Compound  Symmetry  Method  Bulk modulus K [GPa]  measured
tetragonal BePt4S5 (beryllium platinum sulfide)  I-4m2  r²SCAN  132  -
trigonal Li2Zr4N5 (lithium zirconium nitride)  P-3m1  r²SCAN  194  -
tetragonal Zr2NbSe (zirconium niobium selenide)  P4/nmm  r²SCAN  60  -
rhombohedral F3Ni  R-3c  r²SCAN  60  -
monoclinic AsS2Tl  Cc  r²SCAN  19  -
LiTaO2  R-3m  r²SCAN+rVV10  176  -
orthorhombic Zr3W2N8 (zirconium tungsten nitride)  Cmce  r²SCAN  172  -
hexagonal Ti2Ta2PtC3 (titanium tantalum platinum carbide)  P6_3/mmc  r²SCAN  260  -
rhombohedral C3S5Sc8  R-3m  r²SCAN  124  -
triclinic Hf8O15 (hafnium oxide)  P1  r²SCAN  170  -
trigonal AlAsSeZn  P3m1  r²SCAN  70  -
orthorhombic CoO2 (cobalt oxide)  Pnnm  r²SCAN+U  247  -
orthorhombic HNiO2  Pnma  r²SCAN+U  123  -
rhombohedral Mg17HgSi9 (magnesium mercury silicide)  R3  r²SCAN  58  -
rhombohedral As2GeTe4  R-3m  r²SCAN+rVV10  40  -
orthorhombic GeSe  -  r²SCAN+rVV10  29  bulk modulus 37.9 GPa